Within PBE, O₈Ti₃Zr (C222, no. 21) (remark: doubtful) is found to have a harmonic mean of the directional hole effective masses of 2.591 mₑ.
Within SevenNet-l3i5 (machine-learned potential), Co₂SiW (Fm3̄m, no. 225) is found to have a wavenumber of the lowest-lying optical phonon at the Brillouin zone centre (negative if imaginary) of -48.73 1/cm.
Within SevenNet-0 (machine-learned potential), Cd₃Se₄Zn (Cm, no. 8) (+2% biaxial strain in the (010) plane) is found to have a strain energy per atom of 4.769 meV/atom and a mean in-plane normal stress in the tension-positive convention of 1.369 GPa.
NbO₄W (P6̄m2, no. 187) (+0.5% biaxial strain in the (0001) plane) was studied in PBE+D3(BJ), where its perpendicular strain ε_⊥ along the (0001) normal equals -0.221 %.
O₄SiTi (P2, no. 3) was studied in PBEsol (remark: doubtful), where its harmonic mean of the directional hole effective masses equals 2.180 mₑ.
Within PET-MAD-S 1.6 (machine-learned potential), Cs₂Cu₂Se₄Ti (P4₂/mcm, no. 132) is found to have a mean atomic volume of 27.5 Å³/atom. Experiment gives it a volume of 27.08 Å³/atom (153 K, diffraction).
Within HSE03, Br₃Cl₃Cs₂Pb₂ (P4mm, no. 99) is found to have a calculated smallest direct gap of 2.060 eV. Experiment gives CsPbBr1.5Cl1.5 (alloy, Pnma) a band gap of 2.6 eV (diffuse reflectance).
Within PBEsol, Cl₄K₂Pt (P4/mmm, no. 123) is found to have a formation energy of -1.38 eV per atom. Experimentally, it has a formation enthalpy of -1064 kJ/mol.
Within PBE, CsO₆S₂ (R3̄m, no. 166) is found to have a bulk modulus K of 121 GPa.
O₃SiZn (C2/m, no. 12) (+3% uniaxial strain along [010], other dimensions held) was studied in PBE (remark: doubtful), where its harmonic mean of the directional hole effective masses equals 1.880 mₑ.
Within PBE, a sheet of C (+0.5% uniaxial strain in its plane, at right angles to a shortest lattice vector) (remark: doubtful: the k-mesh, or the interpolation on it, may be too coarse) is found to have a strain energy per atom of 0.129 meV/atom and a uniaxial stress (tension positive) of 1.227 N/m.
CoF₆InNa (P321, no. 150) was studied in PBE+U, where its a equals 9.400 Å and its c-axis length equals 4.808 Å.
Al₂N₃Y (P3̄m1, no. 164) was studied in PBE, where its mean atomic volume equals 10.5 Å³/atom.
C₃Si₂ (R3̄m, no. 166) was studied in rVV10, where its average DOS within approximately ±0.2 eV of the Fermi level equals 0.205 states/eV per atom.
Within PBE, a 2D form of AuInS₂ is found to have a mean nearest-neighbour distance of 2.478 Å, a vertical height h between the lowest and highest atoms of 3.551 Å, an a of 4.164 Å and an average distance from the S site to its first coordination shell of 2.498 Å.
Within PET-OMat-S (machine-learned potential), L12-ordered Fe₃Pt is found to have a formation energy of -0.08 eV per atom.